DFT results

When InTe (I4/mcm) is measured, the band gap is 0.22 eV (polycrystal, optical absorption). Calculations on indium monotelluride (InTe) (R-3m) with GW (G0W0@r²SCAN) yield a theoretical band-gap energy of 1.21 eV. Calculations on Pd4Mg4Sr3 (Immm) with r2SCAN yield a N_4d(E_F) of Sr in states/(eV·Sr atom) of 0.48 and a N_4d(E_F) of Pd in states/(eV·Pd atom) of 0.11.